According to DFT-LDA, CuGe2P3 (space group Imm2) has an electronic DOS in a window of about ±0.2 eV centered on the Fermi energy of 0.087 states/eV per atom, a Hill-averaged shear modulus G_H of 55.44 GPa, a VRH-averaged elastic modulus E of 138.8 GPa, a Hill-averaged Poisson ratio of 0.252, a polycrystalline longitudinal sound velocity of 6.084 km s⁻¹ and an isotropic aggregate V_S of 3.505 km s⁻¹.
According to DFT-LDA, Zr6C (space group P-31m) has an elastic stiffness coefficient c33 of 179.8 GPa, an elastic stiffness coefficient c44 of 37.77 GPa, a Hill-averaged Poisson ratio of 0.329, a polycrystalline longitudinal sound velocity of 5.090 km s⁻¹, an isotropic aggregate V_S of 2.569 km s⁻¹ and a Debye temperature from elastic wave velocities of 316.4 K.
According to hybrid DFT (HSE06), Cs3LuF6 (space group Fm-3m) has a volume per atom of 24 Å³ per atom.
According to DFT (r2SCAN), Cd3SnTe3S (space group Cm) has a formation enthalpy of -0.4 eV/atom.
According to PET-OMat-S (machine-learned potential), Cu2NiSn (space group R3m, #160) has a volume per atom of 14 Å³ per atom. Experimentally, Cu2NiSn (Fm-3m) has a volume of 13.26 Å³/atom (diffraction).
At the DFT (PBEsol) level, W4CuAgGa2 (space group Pm, #6) ((001) in-plane biaxial strain of -1.5%) shows a calculated energy band gap of 0.0 eV.
At the hybrid DFT (HSE06) level, FeSbSe (space group P2_1/c, #14) ((001) in-plane biaxial strain of -1.2%) shows a calculated direct gap E_g,dir of 1.529 eV, a strain energy E_s of 4.841 meV per atom and a mean in-plane stress σ_∥ (positive = tensile) of -3.693 GPa.
According to GFN1-xTB (tight binding), CdPb4Se5 (space group I4/mmm, #139) ((110) in-plane biaxial strain of +1%) has a strain energy E_s of 3.160 meV per atom and a mean in-plane stress σ_∥ (positive = tensile) of 1.751 GPa.
According to DFT (r2SCAN), TiNiAl6 (space group C2, #5) has a formation enthalpy of -0.3 eV/atom.
At the vdW-DF2 level, C (space group C2/m) (-1% uniaxial strain along [100]) shows an average electron effective mass of 0.46 m_0. Experiment gives unstrained C (diamond, Fd-3m) an electron mass of 0.386 m_e (single crystal, conductivity, time-resolved cyclotron resonance).
At the MACE-MPA-0 (machine-learned potential) level, B1 chromium monocarbide (-3% biaxial (001) strain at constant perpendicular cell length) (remark: without LO-TO splitting) shows a highest Γ-point phonon frequency of 435 cm^-1.
According to PET-OMat-S (machine-learned potential), CeFeSi (space group P4/nmm, #129) (+2.25% biaxial (001) strain at constant perpendicular cell length) has a strain energy E_s of 12.18 meV per atom and a mean in-plane stress σ_∥ (positive = tensile) of 4.527 GPa.
According to PBEsol+DMFT, LaMnNP (space group P4/nmm) has a highest long-lived on-site d-electron moment in the paramagnetic (PM) phase of 1.096 μB, a largest instantaneous d-shell magnetic moment of 2.136 μB and a quasiparticle mass enhancement factor m*/m_b of 2.461.
At the DFT (r2SCAN) level, Li2NiBr5 (space group Cm, #8) ((010) in-plane biaxial strain of -0.8%) shows a largest local spin magnetic moment μ_spin of 0.715 μB.
According to PET-OMat-S (machine-learned potential), TiNb2TaC4 (space group P2/m) has a volume per atom of 11 Å³ per atom.
At the DFT (PBEsol) level, CoNiAl5 (space group R3m) shows a net magnetization of 0.1 μB/atom.
At the DFT (r2SCAN) level, In2Ga4SeS5 (space group Cm, #8) (+5.4% shear, axes [010] and [100]) shows a calculated energy band gap of 1.5 eV.
At the rigid-ion Morse (force field) level, Ca4ZnO5 (space group I4, #79) shows an elastic stiffness coefficient c44 of 50.54 GPa, a Hill-averaged Poisson ratio of 0.261, a polycrystalline longitudinal sound velocity of 7.268 km s⁻¹, an isotropic aggregate V_S of 4.131 km s⁻¹ and a Debye temperature from elastic wave velocities of 583.8 K.
According to DFT (PBEsol), MgHgSeTe (space group Pmm2, #25) (with the lattice vectors of CdHgSeTe) has an average electron effective mass of 0.05 m_0.
According to DFT (PBEsol), Cu3TeF8 (space group C222, #21) (with the lattice vectors of Ag3TeF8) has a net magnetization of 0.1 μB/atom.
According to WC, Ba2SrScO6 (space group Fm-3m, #225) (under an applied pressure of 6 GPa) has an electronic DOS in a window of about ±0.2 eV centered on the Fermi energy of 1.410 states/eV per atom.
According to rev-vdW-DF2, Bi4Te3 (space group R-3m) has a volume per atom of 35 Å³ per atom.
According to DFT (r2SCAN), cubic lanthanum aluminate (space group Pm-3m, #221) ((001) in-plane biaxial strain of -1%) has a volume per atom of 11 Å³ per atom. In the lab, unstrained LaAlO3 (Pm-3m) shows a volume of 11.11 Å³/atom (diffraction).
At the DFT (r2SCAN) level, CoCd (space group P6/mmm, #191) (parallel spin configuration) shows an electronic DOS in a window of about ±0.2 eV centered on the Fermi energy of 0.653 states/eV per atom, a spin polarization near the Fermi level of -53.85 % and a largest local spin magnetic moment μ_spin of 1.607 μB.
At the hybrid DFT (HSE06) level, TlPbBr3 (space group R-3c, #167) shows a calculated energy band gap of 3.1 eV.
According to hybrid DFT (HSE06), Cr2NiAu (space group P4/mmm) (-1.2% uniaxial strain along [110]) has an electronic DOS in a window of about ±0.4 eV centered on the Fermi energy of 0.378 states/eV per atom, a spin polarization near the Fermi level of -11.23 % and a largest local spin magnetic moment μ_spin of 3.881 μB.
At the DFT-LDA level, La2PdAs2 (space group P6_3/mmc, #194) (under an applied pressure of 1.5 GPa) shows an electronic DOS in a window of about ±0.2 eV centered on the Fermi energy of 0.225 states/eV per atom.
According to r2SCAN-L, ScPd6Pb2 (space group P-62m) has an electronic DOS in a window of about ±0.2 eV centered on the Fermi energy of 0.289 states/eV per atom.
At the MACE-MPA-0 (machine-learned potential) level, BeZnO2 (space group I-42d, #122) shows an incompressibility of 155 GPa.
According to DFT (r2SCAN), Fe6GaTl (space group P4/mmm, #123) ((001) in-plane biaxial strain of -1.5%) has a volume per atom of 13 Å³ per atom.
According to DFT-LDA, Fe3Ge (space group Fm-3m) (no spin) has an electronic DOS in a window of about ±0.2 eV centered on the Fermi energy of 3.170 states/eV per atom and a ⟨v_F⟩ of 1.018 10⁵ m/s.
According to PET-OMat-S+D3(BJ) (machine-learned potential), C5H5NO3S (space group P2_1/c, #14) (under an applied pressure of 2 GPa) has a volume per atom of 9 Å³ per atom. As measured, C5H5NO3S (P21/c) at ambient pressure has a volume of 10.26 Å³/atom (298 K, diffraction).